* AlCu<sub>3</sub>Y<sub>2</sub> [No. 8]: MACE-MPA-0 (machine-learned potential) (remark: without LO-TO splitting) highest optical phonon frequency at Γ 268 cm⁻¹
* B<sub>2</sub>PAs [No. 26]: DFT (r2SCAN) (remark: without LO-TO splitting) highest optical phonon frequency at Γ 772 cm⁻¹
* stannite InMn<sub>2</sub>CuSe<sub>4</sub>, -1.5% isotropic strain within the (001) plane: DFT (r2SCAN) (remark: without LO-TO splitting) highest optical phonon frequency at Γ 231 cm⁻¹
* SiSSe [No. 46], +2% isotropic strain within the (010) plane: PBEsol+D3 (remark: doubtful: it relaxed to a cell whose proportions differ from the given one's by over 8%; without LO-TO splitting) highest optical phonon frequency at Γ 565 cm⁻¹
* Pb<sub>2</sub>BaTe<sub>3</sub> [No. 164], constrained to the BaSn<sub>2</sub>Te<sub>3</sub> lattice: hybrid DFT (HSE06) (remark: without LO-TO splitting) highest optical phonon frequency at Γ 129 cm⁻¹
* Mo<sub>5</sub>VGe<sub>2</sub> [No. 115]: DFT (PBEsol) (remark: without LO-TO splitting) highest optical phonon frequency at Γ 290 cm⁻¹
* CoScC<sub>2</sub> [No. 38]: PET-OMAD-S (machine-learned potential) (remark: without LO-TO splitting) highest optical phonon frequency at Γ 1346 cm⁻¹
* InAgAu<sub>2</sub> [No. 119]: DFT (PBEsol) (remark: without LO-TO splitting) highest optical phonon frequency at Γ 146 cm⁻¹
* Ga4GeSb2Te [I-42m]: DFT (PBEsol) (remark: without LO-TO splitting) highest optical phonon frequency at Γ 266 cm⁻¹
* Ga<sub>2</sub>Te<sub>3</sub> [No. 166]: r2SCAN+rVV10 (remark: without LO-TO splitting) highest optical phonon frequency at Γ 183 cm⁻¹
* pyrite-type PbO<sub>2</sub> [No. 205]: DFT (LDA) (remark: without LO-TO splitting) highest optical phonon frequency at Γ 562 cm⁻¹; vs measured: PbO2 (P42/mnm): highest zone-centre phonon = 653 cm⁻¹ (Raman)
* phi-AgIn2 [I4/mcm], -2% biaxial strain in the (001) plane: DFT (PBEsol) (remark: without LO-TO splitting) highest optical phonon frequency at Γ 171 cm⁻¹
* Zn<sub>3</sub>Hg<sub>2</sub>S<sub>5</sub> [No. 160]: PET-OMat-S (machine-learned potential) (remark: without LO-TO splitting) highest optical phonon frequency at Γ 320 cm⁻¹
* Al<sub>2</sub>In<sub>2</sub>PAs<sub>3</sub> [No. 115]: DFT (r2SCAN) (remark: without LO-TO splitting) highest optical phonon frequency at Γ 375 cm⁻¹
* HgCd<sub>3</sub>S<sub>4</sub> [No. 160]: hybrid DFT (HSE06) (remark: without LO-TO splitting) highest optical phonon frequency at Γ 295 cm⁻¹
* In2BNP2 [Cm], -1.5% uniaxial strain along [001]: hybrid DFT (HSE06) (remark: without LO-TO splitting) highest optical phonon frequency at Γ 949 cm⁻¹
* In3Ga2As4Sb [R3m], at 3 GPa: DFT (PBEsol) (remark: without LO-TO splitting) highest optical phonon frequency at Γ 266 cm⁻¹
* Al<sub>4</sub>As<sub>3</sub>Bi [No. 215]: DFT (PBEsol) (remark: without LO-TO splitting) highest optical phonon frequency at Γ 374 cm⁻¹
* CdInLa<sub>2</sub> [No. 123]: DFT (PBEsol) (remark: without LO-TO splitting) highest optical phonon frequency at Γ 104 cm⁻¹
* TaNb6Pd [Pm-3]: hybrid DFT (HSE06) (remark: without LO-TO splitting) highest optical phonon frequency at Γ 250 cm⁻¹
* RhNb [No. 221], constrained to the MnRh lattice: DFT (LDA) (remark: without LO-TO splitting) highest optical phonon frequency at Γ 182 cm⁻¹
* BaSrZn3O5 [Amm2]: DFT (r2SCAN) (remark: without LO-TO splitting) highest optical phonon frequency at Γ 623 cm⁻¹
* AuCuBa<sub>2</sub>O<sub>4</sub> [No. 12]: CAM-B3LYP (remark: without LO-TO splitting) highest optical phonon frequency at Γ 663 cm⁻¹
* Sn<sub>3</sub>O<sub>4</sub> [No. 14], +3.6% isotropic strain within the (100) plane: rVV10 (remark: without LO-TO splitting) highest optical phonon frequency at Γ 603 cm⁻¹; vs measured: Sn3O4 (monoclinic, P21/c): highest zone-centre phonon = 700 cm⁻¹ (film, 295 K, Raman)
* Al<sub>4</sub>GaAs<sub>5</sub> [No. 119]: DFT (PBEsol) (remark: without LO-TO splitting) highest optical phonon frequency at Γ 386 cm⁻¹
* Y<sub>3</sub>CdN [No. 47]: DFT (PBEsol) (remark: without LO-TO splitting) highest optical phonon frequency at Γ 420 cm⁻¹
* TaRuCo [P63/mmc], +3% uniaxial strain along [0001], other dimensions held: hybrid DFT (HSE06) (remark: without LO-TO splitting) highest optical phonon frequency at Γ 263 cm⁻¹
* SnPt<sub>5</sub> [No. 12]: hybrid DFT (HSE06) (remark: without LO-TO splitting) highest optical phonon frequency at Γ 188 cm⁻¹
* Cs5HBr3F [Cm]: DFT (r2SCAN) (remark: without LO-TO splitting) highest optical phonon frequency at Γ 516 cm⁻¹
* CuCdBaAs<sub>2</sub> [No. 119]: PET-OMAD-S (machine-learned potential) (remark: without LO-TO splitting) highest optical phonon frequency at Γ 188 cm⁻¹
* RhCo [No. 38]: hybrid DFT (HSE06) (remark: doubtful: the run may have ended in a false, metastable or unconverged electronic or spin state; without LO-TO splitting) highest optical phonon frequency at Γ 229 cm⁻¹
* BiZn<sub>3</sub>ClI<sub>2</sub> [No. 6]: DFT (r2SCAN) (remark: without LO-TO splitting) highest optical phonon frequency at Γ 215 cm⁻¹